ordered Zr₀.₅Ti₀.₅Se₂, two-dimensional structure, -1% in-plane biaxial strain | DFT (LDA) | density of states N(E) averaged over approximately EF ± 0.2 eV 0.209 states/eV per atom | ΔE vs. the undeformed cell 2.209 meV atom⁻¹ | mean in-plane stress (σxx + σyy)/2 (negative in compression) -0.836 N/m
lanthanum zinc aluminum arsenide LaZn₂AlAs [P4/nmm] | DFT-PBE | density of states N(E) averaged over approximately EF ± 0.2 eV 0.327 states/eV per atom
P-AlTi₃C, pressurized to 4 GPa | DFT-PBE | density of states N(E) averaged over approximately EF ± 0.2 eV 0.561 states/eV per atom
GeSiSb2 [R3m] | SCAN (remark: doubtful) | density of states N(E) averaged over approximately EF ± 0.2 eV 0.061 states/eV per atom
BaTi2HfO6 [R32] | DFT-r2SCAN | density of states N(E) averaged over approximately EF ± 0.2 eV 0.296 states/eV per atom | electron spin polarization in an energy window around EF 80.64 % | highest spin moment of any atom 0.804 μB
δ-Ni₃Nb, under biaxial strain of +2.4% in the (010) plane | revTPSS | density of states N(E) averaged over approximately EF ± 0.2 eV 0.655 states/eV per atom
GaInNAs [R3m], at 2 GPa | r2SCAN+rVV10 | density of states N(E) averaged over approximately EF ± 0.2 eV 0.203 states/eV per atom
copper germanium telluride [Imm2] | DFT-PBEsol | density of states N(E) averaged over approximately EF ± 0.2 eV 0.178 states/eV per atom
AgAl intermetallic [Cmmm], pressurized to 5 GPa | r2SCAN+D3(BJ) | density of states N(E) averaged over approximately EF ± 0.2 eV 0.238 states/eV per atom | ⟨vF⟩ 10.67 10⁵ m/s
potassium lanthanum silicide KLaSi₄ [Pmmm], under biaxial strain of +2% in the (100) plane | DFT-PBE | density of states N(E) averaged over approximately EF ± 0.2 eV 0.428 states/eV per atom | direction-averaged in-plane stress σip (positive for tension) 1.420 GPa
NiFe intermetallic [P-6m2], under uniaxial strain of -1.6% in the [1-100] direction | DFT (LDA) | density of states N(E) averaged over approximately EF ± 0.2 eV 1.045 states/eV per atom | ⟨vF⟩ 3.030 10⁵ m/s | electron spin polarization in an energy window around EF -30.08 % | highest spin moment of any atom 2.232 μB [observed: unstrained NiFe (alloy, Fm-3m): ordered moment = 2.6 μB (for Fe, neutron diffuse scattering)]
AlB2-type tantalum diboride | vdW-DF-cx | density of states N(E) averaged over approximately EF ± 0.2 eV 0.331 states/eV per atom | ⟨vF⟩ 8.759 10⁵ m/s
cobalt iridium palladium silicide Co₂IrPd₂Si₅ [P4mm] | DFT-r2SCAN | density of states N(E) averaged over approximately EF ± 0.2 eV 0.519 states/eV per atom
Nb₂CSi [R-3m], pressurized to 15 GPa | revPBE | density of states N(E) averaged over approximately EF ± 0.2 eV 0.640 states/eV per atom | ⟨vF⟩ 4.733 10⁵ m/s
Nb₂Hf₂CN₃ [Pm], under biaxial strain of -0.75% in the (001) plane | DFT-PBEsol | density of states N(E) averaged over approximately EF ± 0.2 eV 0.313 states/eV per atom | ΔE vs. the undeformed cell 2.176 meV atom⁻¹ | direction-averaged in-plane stress σip (positive for tension) -4.095 GPa
PtSn₄ intermetallic [Ccce], under biaxial strain of -3.6% in the (001) plane | DFT (LDA) | density of states N(E) averaged over approximately EF ± 0.2 eV 0.275 states/eV per atom | ΔE vs. the undeformed cell 32.19 meV atom⁻¹ | direction-averaged in-plane stress σip (positive for tension) -6.757 GPa
strontium manganese bismuth oxide SrMn₂BiO₆ [I4mm] | DFT-PBEsol | density of states N(E) averaged over approximately EF ± 0.2 eV 0.123 states/eV per atom | electron spin polarization in an energy window around EF 92.28 % | highest spin moment of any atom 2.757 μB
Ag4PdNiSn2 [Pm], +1% biaxial strain in the (001) plane | DFT-PBEsol | density of states N(E) averaged over approximately EF ± 0.2 eV 0.439 states/eV per atom | ΔE vs. the undeformed cell 1.199 meV atom⁻¹ | direction-averaged in-plane stress σip (positive for tension) 1.156 GPa
RuCoAl2 [P21] | DFT (LDA) | density of states N(E) averaged over approximately EF ± 0.2 eV 0.785 states/eV per atom
LaNi₂Sn₂ intermetallic [I4/mmm], pressurized to 2 GPa | MS2 | density of states N(E) averaged over approximately EF ± 0.2 eV 0.760 states/eV per atom
MgAg2 [Immm], -2.25% uniaxial strain along [001] | DFT (LDA) | density of states N(E) averaged over approximately EF ± 0.2 eV 0.288 states/eV per atom | ⟨vF⟩ 12.46 10⁵ m/s | ΔE vs. the undeformed cell 2.097 meV atom⁻¹ | uniaxial normal stress (compression negative) -2.112 GPa
Ti₂RuFe intermetallic [P4/mmm] | DFT-PBEsol (remark: doubtful) | density of states N(E) averaged over approximately EF ± 0.2 eV 0.329 states/eV per atom
sulfur [Pm-3m], +1.5% [111] uniaxial strain, lateral dimensions fixed | DFT-PBE | density of states N(E) averaged over approximately EF ± 0.2 eV 0.479 states/eV per atom | ⟨vF⟩ 14.56 10⁵ m/s
WGe2 [I4/mmm] | DFT-r2SCAN | density of states N(E) averaged over approximately EF ± 0.2 eV 0.203 states/eV per atom | ⟨vF⟩ 4.722 10⁵ m/s
ReRu [P3m1], +3% biaxial strain in the (0001) plane | RPBE | density of states N(E) averaged over approximately EF ± 0.2 eV 0.770 states/eV per atom
Zr₂CSn MAX phase | DFT-r2SCAN | density of states N(E) averaged over approximately EF ± 0.2 eV 0.371 states/eV per atom | polycrystalline shear modulus in the Voigt-Reuss-Hill approximation 89.26 GPa | polycrystalline Young's modulus (Hill) 220.1 GPa | elastic stiffness constant C11 245.9 GPa | elastic stiffness constant C12 68.86 GPa | elastic stiffness constant C13 88.42 GPa [observed: Young's modulus = 178 GPa (211 MAX phase)]
hcp tin [P6₃/mmc] | DFT-PBE | density of states N(E) averaged over approximately EF ± 0.2 eV 0.531 states/eV per atom | ⟨vF⟩ 12.28 10⁵ m/s | orientationally averaged unscreened plasma frequency 9.947 eV | ab-plane unscreened plasma frequency 9.854 eV | ħω_p,c 10.13 eV | ρ0λ averaged over transport directions 7.046 10⁻¹⁶ Ω m²
titanium molybdenum silicide TiMo₂Si₆ [C222], +3% [010]/[001] shear strain | DFT (LDA) | density of states N(E) averaged over approximately EF ± 0.2 eV 0.373 states/eV per atom | ΔE vs. the undeformed cell 5.679 meV atom⁻¹ | shearing stress 4.562 GPa
ordered Zr₀.₅Ti₀.₅ [P-3m1] | optB86b-vdW | density of states N(E) averaged over approximately EF ± 0.2 eV 1.062 states/eV per atom | ⟨vF⟩ 2.459 10⁵ m/s
vanadium molybdenum nitride VMoN₂ [P-6m2], fixed NbMoN₂ cell | DFT-PBE | density of states N(E) averaged over approximately EF ± 0.2 eV 0.476 states/eV per atom | ⟨vF⟩ 3.205 10⁵ m/s
copper monosulfide [Pmmn] | r2SCAN+D3(BJ) | density of states N(E) averaged over approximately EF ± 0.2 eV 0.568 states/eV per atom | ⟨vF⟩ 4.296 10⁵ m/s
B₄N₃As [Pmm2] | PBE+D3(BJ) | density of states N(E) averaged over approximately EF ± 0.2 eV 0.054 states/eV per atom